Calculated properties

| Crystal | Space group | System | experimental value | Functional | Remark | Result |
|---|---|---|---|---|---|---|
| (001) MgY2Se3 surface | I4/mmm | 8.6 Å film | - | PET-OMat-S (machine-learned potential) | - | surface energy γ 0.62 J/m^2 |
| (110) La5InSe4 surface | I4/m | 13.7 Å film | - | BEEF-vdW | - | DOS near E_F (about ±0.2 eV) 0.554 states/eV per atom |
| MgPtPd2 | P4/mmm | Zn incorporated on the Pd sublattice, 1 in 16 | - | HSE03 | - | DOS near E_F (about ±0.4 eV) 0.580 states/eV per atom |
| (100) La5Ga2 surface | C2/c | 8.0 Å film | - | PBEsol | - | surface energy γ 0.92 J/m^2 |
| Sr2Zn3Ga4Si | P-4m2 | neutral Ga monovacancy (site 3 of 3), 30-atom cell, from the pure elements | - | PET-MAD-S 1.6 (machine-learned potential) | - | defect formation energy 1.01 eV |
| CaPdBi | F-43m | - | - | PBEsol | - | formation enthalpy -0.71 eV/atom |
| TaRh2Al | P4/mmm | - | - | PBEsol | - | DOS near E_F (about ±0.2 eV) 0.504 states/eV per atom; average v_F 5.901 10⁵ m/s; Voigt–Reuss–Hill shear modulus 117.7 GPa; aggregate Young's modulus Y (VRH) 302.9 GPa; elastic stiffness c11 412.3 GPa; elastic stiffness c12 127.7 GPa |
| (110) CsNa2Bi surface | Fm-3m | 11.5 Å film | - | PBEsol | - | E_vac − E_CBM 2.32 eV |
| LiBeAs | P63mc | - | - | MACE-MPA-0 (machine-learned potential) | - | bulk modulus 79 GPa |
| (110) NaCl-type PuAs surface | - | 12.2 Å film | - | PBEsol | - | surface energy γ 1.47 J/m^2 |
| Ag2CuPSe4 | I-4 | Si incorporated on the P sublattice, 1 in 5 | - | HSE06 | - | theoretical electronic gap between occupied and empty levels 0.000 eV |
| Pt4Si | P4/nmm | - | - | PBEsol | - | bulk modulus 251 GPa |
| CrFeCo4 | P-1 | - | - | PBEsol | doubtful | net spin moment 0.50 μB per atom |
| Bi2Fe4SO8 | Pm | far pair | - | PBEsol | not the ground state; doubtful: the moment doesn't fit the electron count, so bands are partly filled on this k-mesh | DOS near E_F (about ±0.4 eV) 0.627 states/eV per atom; spin polarisation near the Fermi level -57.10 %; total spin moment per cell 20.79 μ_B; highest spin moment of any atom 3.411 μ_B |
| V3Mo8 | C2/m | Cr incorporated on the vanadium sublattice (site 2 of 2), 1 in 9 | - | SevenNet-0 (machine-learned potential) | - | substitutional energy 0.42 eV |
| Mn2AsSb | P-6m2 | - | - | v2-sregTM | - | theoretical band-gap energy 0.00 eV |
| (0001) NbMo3 surface | R-3m | 5.5 Å film | - | PBEsol | - | surface energy γ 3.32 J/m^2 |
| BiPO4 | Cmcm | Se incorporated on the O sublattice (site 2 of 2), 3.12% Se | undoped BiPO4 (phase not stated): band gap 3.85 eV | r2SCANh+SOC | - | theoretical widest band gap in the vicinity of the Fermi level 3.911 eV; theoretical electronic gap between occupied and empty levels 3.911 eV |
| LaAu2In2 | I4/mmm | (100) surface, 6.5 Å film | - | vdW-DF2 | - | workfunction 3.70 eV |
| SrPtGe3 | I4mm | - | - | r2SCAN | - | mean atomic volume 20.6 Å³ per atom |
| Rh | R-3m | - | Rh (Fm-3m): volume 13.75 Å³/atom (diffraction) | r2SCAN | - | mean atomic volume 13.8 Å³ per atom |
| ordered Hf0.5Ti0.5SSe | C2/m | - | - | rVV10 | - | DOS near E_F (about ±0.4 eV) 0.222 states/eV per atom |
| (101) Ta2Ru3Al surface | P4/mmm | 11.8 Å film | - | HSE06 | doubtful: it includes the strain energy of another functional's geometry | surface energy γ 2.99 J/m^2 |
| BaHBr2 | Pm | - | - | PET-OMAD-S+D3(BJ) (machine-learned potential) | - | Voigt–Reuss–Hill shear modulus 7.22 GPa; aggregate Young's modulus Y (VRH) 19.57 GPa; VRH Poisson's ratio 0.355; longitudinal wave speed c_L in a polycrystal 2.671 km/s; transverse wave speed c_T in a polycrystalline solid 1.268 km/s; Debye temperature Θ_D from the average sound velocity 140.6 K |